{"compound": "rock-salt ZrC", "space_group": "Fm-3m, no. 225", "system": "under uniaxial strain of +4.5% in the [001] direction", "method": "GGA-PBE", "average volume per atom [Å³ per atom]": 13.5, "experiment": "unstrained ZrC (Fm-3m): volume 12.98 Å³/atom (298 K, diffraction)"}
{"compound": "AlGaIn2N4", "space_group": "Fmm2, no. 42", "method": "PET-OMat-S (machine-learned potential)", "average volume per atom [Å³ per atom]": 13.5}
{"compound": "Co3NiSi8", "space_group": "C2/m", "system": "-1% biaxial strain in the (001) plane", "method": "GGA-PBEsol", "DOS within ~0.4 eV of E_F [states/eV per atom]": 0.261, "E_strain [meV atom⁻¹]": 2.393, "direction-averaged in-plane stress σ_ip (positive for tension) [GPa]": -2.967}
{"compound": "ZrAl3", "space_group": "Pm-3m", "system": "on the lattice of RhAl3", "method": "GGA-PBE", "DOS within ~0.2 eV of E_F [states/eV per atom]": 0.384, "mean Fermi velocity ⟨v_F⟩ [10⁵ m/s]": 7.953, "Drude plasma energy ħω_p averaged over directions [eV]": 7.119, "ρ_0λ averaged over transport directions [10⁻¹⁶ Ω m²]": 9.009}
{"compound": "HMnO2", "space_group": "I4/m, no. 87", "method": "GGA-PBEsol", "remark": "doubtful", "spin polarisation of the electronic states near the Fermi level [%]": 45.58}
{"compound": "CaAu2ZrSn2", "space_group": "R3m", "method": "RPBE", "remark": "doubtful: it includes the strain energy of another functional's geometry", "E_f [eV atom⁻¹]": -0.60}
{"compound": "trigonal Te", "system": "under uniaxial strain of +3.6% in the [0001] direction", "method": "rev-vdW-DF2", "computed bandgap [eV]": 0.00, "experiment": "unstrained Te (P3121): band gap 0.33 eV"}
{"compound": "Zr2GeSi3", "space_group": "C2/m", "method": "GGA-PBE", "unit-cell parameter a [Å]": 14.88, "b lattice parameter [Å]": 3.732, "unit cell dimension c [Å]": 7.434, "ρ_calc [g/cm^3]": 5.459, "mean nearest-neighbor separation [Å]": 2.586, "conventional unit-cell parameter β [deg]": 90.01}
{"compound": "AlGaInN3", "space_group": "Cm, no. 8", "system": "ε_biax = -1.2% in the (010) plane", "method": "HSE06@PBE", "computed lowest direct band-gap energy E_dir [eV]": 2.429}
{"compound": "FeNi3", "space_group": "R-3m, no. 166", "system": "under 6 GPa pressure", "method": "GGA-PBEsol", "average volume per atom [Å³ per atom]": 10.3, "experiment": "FeNi3 (Pm-3m) at ambient pressure: volume 11.14 Å³/atom (diffraction)"}
{"compound": "tetragonal PbTiO3", "space_group": "P4mm", "method": "r2SCAN meta-GGA", "unit-cell parameter a [Å]": 3.842, "ρ_calc [g/cm^3]": 7.601, "mean nearest-neighbor separation [Å]": 1.982, "experiment": "a = 3.897, c = 4.144 Å (tetragonal), density 7.82 g/cm³ (macedonite, tetragonal, natural mineral)"}
{"compound": "AuPd2", "space_group": "Immm, no. 71", "method": "GGA-PBEsol", "unit-cell parameter a [Å]": 2.793, "b lattice parameter [Å]": 3.928, "unit cell dimension c [Å]": 8.388, "ρ_calc [g/cm^3]": 14.79, "mean nearest-neighbor separation [Å]": 2.779, "minimum first-shell distance around Au [Å]": 2.785}
{"compound": "InMgGe", "space_group": "F-43m, no. 216", "method": "r2SCAN meta-GGA", "DOS within ~0.2 eV of E_F [states/eV per atom]": 0.608, "mean Fermi velocity ⟨v_F⟩ [10⁵ m/s]": 7.903}
{"compound": "TaSe4", "space_group": "P4/mcc", "method": "SCAN", "DOS within ~0.2 eV of E_F [states/eV per atom]": 0.228}
{"compound": "NbYO4", "space_group": "P-4m2, no. 115", "method": "GGA-PBE", "remark": "doubtful", "conduction-band effective mass [mₑ]": 0.63}
{"compound": "Zr3HfS8", "space_group": "P1, no. 1", "system": "under uniaxial strain of -2.4% in the [100] direction", "method": "HSE06@PBE", "computed lowest direct band-gap energy E_dir [eV]": 1.963}
{"compound": "GeHf2O6", "space_group": "C222, no. 21", "method": "GGA-PBE", "remark": "doubtful", "hole effective mass (harmonic mean over directions) [mₑ]": 2.877}
{"compound": "ZrSiS", "space_group": "P4/nmm, no. 129", "method": "r2SCAN meta-GGA", "G_H [GPa]": 94.43, "Young's modulus (Voigt–Reuss–Hill average) [GPa]": 229.2, "C11 [GPa]": 270.4, "C12 [GPa]": 71.46, "C13 [GPa]": 79.27, "C33 [GPa]": 205.6}
{"compound": "SnVSr2S6", "space_group": "P-3m1, no. 164", "system": "under 1.5 GPa pressure", "method": "GGA-PBE", "DOS within ~0.2 eV of E_F [states/eV per atom]": 0.323, "spin polarisation of the electronic states near the Fermi level [%]": 93.93, "highest spin moment of any atom [μ_B]": 1.080}
{"compound": "SnCaO2", "space_group": "R3m, no. 160", "system": "cell parameters taken from BaSnO2", "method": "PW91", "computed bandgap [eV]": 1.01}
{"compound": "In2TeSe", "space_group": "P-6m2", "system": "+4.5% biaxial strain in the (0001) plane", "method": "DFT-LDA", "E_strain [meV atom⁻¹]": 25.75, "direction-averaged in-plane stress σ_ip (positive for tension) [GPa]": 2.731}
{"compound": "MoTa", "space_group": "R-3m, no. 166", "method": "EAM (force field)", "average volume per atom [Å³ per atom]": 16.7}
{"compound": "Ga4Al", "space_group": "P4/nbm, no. 125", "system": "cell parameters taken from InGa4", "method": "AM05", "DOS within ~0.2 eV of E_F [states/eV per atom]": 0.416}
{"compound": "ScMg4RbAs4", "space_group": "P2/m, no. 10", "system": "ε_biax = +1% in the (001) plane", "method": "PET-OMat-S (machine-learned potential)", "average volume per atom [Å³ per atom]": 24.6}